Computed values

formula & space group & system & experimental value & theory & remark & result \\
\hline
K$_4$Mg$_{25}$ & I-43m, cubic & - & - & r2SCAN & - & formation enthalpy 0.2 eV per atom \\
SrCu$_2$O$_4$ & P4/mnc, tetragonal & - & - & r2SCAN+U & - & formation enthalpy -1.4 eV per atom \\
Na$_2$GaAlS$_4$ & I-42m, tetragonal & (110) slab & - & r2SCAN & may be polar & surface energy per unit area 1.2 J m⁻² \\
Sr$_2$Ga$_2$Se$_5$ & Pbca, orthorhombic & - & - & r2SCAN+rVV10 & - & formation enthalpy -1.5 eV per atom \\
TiNi$_3$Al$_2$ & P-3m1, trigonal & - & - & r2SCAN & - & shear modulus μ 82 GPa; modulus of elasticity 213 GPa \\
NdMo$_6$S$_8$ & R-3, rhombohedral & - & - & r2SCAN & 4f moments left out & magnetization M 0.0 μB/atom \\
YCuMg$_3$S$_5$ & P3m1, trigonal & - & - & r2SCAN & - & shear modulus μ 36 GPa; modulus of elasticity 93 GPa \\
neodymium oxytelluride & I4/mmm, tetragonal & - & - & r2SCAN & - & formation enthalpy -3.2 eV per atom \\
SnBi & R3m & - & - & r2SCAN+rVV10 & - & bulk modulus 31 GPa \\
LaPd$_6$Sn & Fm-3m, cubic & (111) slab & - & RPBE & - & ΔE_O (RPBE) 0.28 eV; adsorption energy of CO calculated with the RPBE functional -1.20 eV; difference in adsorption energy (O minus CO) calculated with the RPBE functional 1.48 eV \\
Mg$_{25}$SnSe$_{27}$ & I4mm, tetragonal & anion: Se & - & r2SCAN+rVV10 & - & ΔE$_{rxn}$ for hydrolytic decomposition yielding H$_2$Se -0.40 eV per H₂O \\
YSc$_2$Mg$_{12}$Si & P2$_1$/m, monoclinic & - & - & r2SCAN & - & bulk modulus 43 GPa \\
ZnBe2O3 & Cmc21 & - & - & r2SCAN & - & energy gain upon hole self-trapping 0.41 eV; depth of the in-gap state of the self-trapped hole 1.14 eV \\
Rh$_2$InAl & Fm-3m, cubic & (110) slab & - & RPBE & on (110), C next to Rh, O to Al, In and Rh & RPBE energy of CO$_2$ fragments coadsorbed on neighboring sites -0.29 eV \\
rock-salt erbium antimonide & Fm-3m, cubic & - & volume 28.46 Å³/atom (diffraction) & r2SCAN & - & average volume per atom 29 Å³ per atom \\
Hf2MnIr & Amm2 & (110) surface & - & r2SCAN & - & surface energy per unit area 1.9 J m⁻² \\
Ni$_3$CuGaGe & P-6m2, hexagonal & - & - & r2SCAN & - & crystal density 9.00 g/cm3; ΔE vs. competing phases 98 meV atom⁻¹; cohesive energy per atom 4.27 eV per atom; total DOS at the Fermi energy 0.50 per eV per atom \\
W35C36 & Cm & - & - & r2SCAN & - & shear modulus μ 268 GPa; modulus of elasticity 652 GPa \\
orthorhombic perovskite NaPaO$_3$ & - & - & - & r2SCAN & - & magnetization M 0.0 μB/atom \\
tungsten triboride & P-6m2, hexagonal & (10-11) slab & - & r2SCAN & - & surface energy per unit area 3.8 J m⁻² \\
V$_2$Re & P-3m1, trigonal & (0001) slab & - & r2SCAN & - & electron work function 3.7 eV \\
YCoGe & P4/nmm, tetragonal & no spin & - & r2SCAN & - & average volume per atom 18 Å³ per atom \\
Rb$_2$MgZn$_2$Si$_2$H$_{10}$ & C2/c, monoclinic & - & - & r2SCAN & - & formation enthalpy -0.2 eV per atom \\
PtSn$_2$Te & P-3m1, trigonal & - & - & r2SCAN+rVV10 & - & magnetization M 0.0 μB/atom \\